DFT results

NbRu₂Ir (P4/mmm) was studied in DFT (PBE), where its average volume per atom equals 14.9 Å³/atom. Within DFT (PBEsol), B19 MoPt (+1.5% (010) biaxial strain) is found to have an average volume per atom of 15.2 Å³/atom. Ti₃AlC (Pm3̄m) (-0.75% (001) biaxial strain) was studied in r2SCAN+rVV10, where its average volume per atom equals 14.2 Å³/atom. hexagonal Na3P (P63/mmc) (-2% biaxial strain in the (0001) plane) was studied in DFT (r2SCAN), where its average volume per atom equals 22.3 Å³/atom. Measurements on unstrained Na3P (P63/mmc) find a volume of 23.32 Å³/atom (165 K, diffraction). hexagonal cadmium sulfide (external pressure of 1.5 GPa) was studied in DFT (PBEsol), where its average volume per atom equals 24.3 Å³/atom. When CdS (P63mc) at ambient pressure is measured, the volume is 25.12 Å³/atom (diffraction). B2 MgLa (Pm-3m) was studied in DFT (PBEsol), where its average volume per atom equals 29.8 Å³/atom. In the lab, it shows a volume of 31.17 Å³/atom (diffraction). Within PET-MAD-S 1.6 (machine-learned potential), MgZnO₂ (P6̄m2) is found to have an average volume per atom of 11.1 Å³/atom. antifluorite sodium selenide (-1.5% strain applied along the [001] axis) was studied in rSCAN, where its average volume per atom equals 25.9 Å³/atom. Experiment gives unstrained Na2Se (Fm-3m) a volume of 26.31 Å³/atom (diffraction). Within rigid-ion Morse (force field), Zr₃TiO₈ (C222) is found to have an average volume per atom of 13.6 Å³/atom. Within PET-MAD-S 1.6 (machine-learned potential), wurtzite gallium nitride (P6₃mc) (external pressure of 8 GPa) is found to have an average volume per atom of 10.9 Å³/atom. In experiments on GaN (P63mc) at ambient pressure, the volume is 11.52 Å³/atom (diffraction). Within DFT (PBEsol), Al₂AsSb (P4̄m2) (+2% (001) biaxial strain) is found to have an average volume per atom of 26.4 Å³/atom. Within DFT (PBEsol), O1-lithium titanium disulfide (-0.8% (112̄0) biaxial strain) is found to have an average volume per atom of 15.1 Å³/atom. In the lab, unstrained LiTiS2 (P-3m1) shows a volume of 16.03 Å³/atom (diffraction). Within DFT (PBE), γ-molybdenum monocarbide (P6̄m2) is found to have an average volume per atom of 10.4 Å³/atom. Within TPSS, Lu₂InN₃ (P3̄m1) is found to have an average volume per atom of 12.6 Å³/atom. NaLaO2 (R-3m) was studied in WC, where its average volume per atom equals 16.0 Å³/atom. Within DFT (PBEsol), fluorite-type niobium dihydride (Fm3̄m) is found to have an average volume per atom of 7.7 Å³/atom. In the lab, it shows a volume of 7.92 Å³/atom (diffraction).